Li1 O2 Rb1 Zn1 [P3m1]
functional: DFT-PBEsol
static dielectric constant: 10.5

Li1 Sb1 Sr1 [P4/nmm]
functional: DFT-PBEsol
average volume per atom: 27.0 Å^3/atom
experiment: Li1 Sb1 Sr1 (Pnma): volume = 27.29 Å³/atom (diffraction)